First-principles data

## Ag3Sn (P63/mmc)
SCAN+rVV10 results
cell volume per atom: 18.4 A^3/atom
observed: Ag3Sn (Pmmn): volume = 18.49 Å³/atom (diffraction)

## Fe4Co4N (I4/mmm), [110], [001] shear strain component = +2.4%
GGA-PBEsol results
computed electronic band gap: 0.00 eV